According to HSE, orthorhombic Ta₃W₃Ti₂ (Immm) (pressure: 8 GPa) has a computed energy band gap of 0.0 eV.
According to r²SCAN, tetragonal BeSnSi₂As₄ (I4̄) has a near-Fermi-level density of states (DOS, window half-width ≈ 0.2 eV) of 0.511 states/eV per atom.
At the GGA-PBEsol level, monoclinic Na₂NiO₃ (C2/m) shows a mass density of 4.194 g/cc, an average nearest-neighbor distance of 2.016 Å, a lattice parameter a of 5.146 Å, a length of lattice vector b of 8.925 Å, a cell parameter along the c axis of 5.555 Å and a conventional unit cell angle β of 108.6 deg.
At the OFR2 level, rhombohedral RbTmO₂ (R3̄m) shows a magnetization M of 0.5 μB/atom.
At the vdW-DF-C09 level, cubic perovskite BaNbO₃ shows a computed energy band gap of 0.0 eV.
At the HSE level, orthorhombic AgCd₂GaS₄ (Pmn2₁) shows a computed lowest direct bandgap of 2.235 eV. When it is measured, the band gap is 2.15 eV (300 K).
According to r²SCAN, monoclinic In₃Al₂As₅ (C2/m) (keeping the In₃Al₂P₅ lattice) has a computed energy band gap of 0.0 eV.
According to r²SCAN, monoclinic V₂Hf₂O₇ (C2/m) has an average electron effective mass of 1.50 m₀.